cubic SeICl₃ in I-43m
functional: r2SCAN+D4
volume: 34 Å3/atom

triclinic LuMoO₅H in P-1
functional: DFT (r2SCAN)
volume: 12 Å3/atom

monoclinic zirconium tritelluride in P2₁/m
functional: r2SCAN+D4
volume: 30 Å3/atom
experiment: volume = 28.95 Å³/atom (293 K, diffraction)

orthorhombic ReUB₄ in Cmmm, no spin
functional: DFT (r2SCAN)
volume: 10 Å3/atom

KCoBr3 in P63/mmc
functional: r2SCAN+rVV10
volume: 28 Å3/atom

rhombohedral CsFeC₂O₆ in R-3
functional: hybrid DFT (HSE06)
volume: 14 Å3/atom

monoclinic GaPd₂LiO₆ in C2/c
functional: DFT (r2SCAN)
volume: 12 Å3/atom

trigonal WPN₃ in P31m
functional: DFT (r2SCAN)
volume: 10 Å3/atom

tetragonal Cr₄SiB₄ in P4₂/mmc, no spin
functional: DFT (PBE)
volume: 9 Å3/atom

rhombohedral ScFeF₆ in R-3
functional: r2SCAN+U
volume: 14 Å3/atom

tetragonal Ru₂SmSiP in P4/mmm, no spin
functional: DFT (PBE)
volume: 17 Å3/atom

SrO in P63/mmc
functional: DFT (r2SCAN)
volume: 20 Å3/atom
experiment: SrO (Fm-3m): volume = 17.19 Å³/atom (298 K, diffraction)

rhombohedral MnLu₂K₂O₅ in R3m
functional: DFT (r2SCAN)
volume: 15 Å3/atom

rhombohedral ScZnTlTe₃ in R3m
functional: r2SCAN+rVV10
volume: 30 Å3/atom

alpha-BeH2 in Ibam
functional: DFT (r2SCAN)
volume: 8 Å3/atom
experiment: volume = 8.09 Å³/atom (diffraction)

monoclinic B₂SeS₂ in P2₁/m
functional: r2SCAN+rVV10
volume: 22 Å3/atom

CaCO3 in P-1
functional: DFT (r2SCAN)
volume: 12 Å3/atom
experiment: volume = 12.03 Å³/atom (295 K, diffraction)

rhombohedral rubidium lead trichloride in R3c
functional: r2SCAN+rVV10
volume: 33 Å3/atom

orthorhombic K₂Mn₂S₃O₁₂
functional: r2SCAN+U
volume: 14 Å3/atom
experiment: volume = 13.47 Å³/atom (diffraction)

trigonal LiKGeF₆ in P-31c
functional: HSEsol
volume: 14 Å3/atom

rhombohedral BiLuSe₃ in R3m
functional: vdW-DF3-opt2
volume: 28 Å3/atom

monoclinic Mn₄Li₅O₁₀ in C2
functional: r2SCAN+U
volume: 9 Å3/atom

hexagonal ScLa₂Cl₉ in P6₃
functional: hybrid DFT (HSE06)
volume: 31 Å3/atom

tetragonal V₂RuO₆ in P4₂/mnm
functional: DFT (r2SCAN)
volume: 10 Å3/atom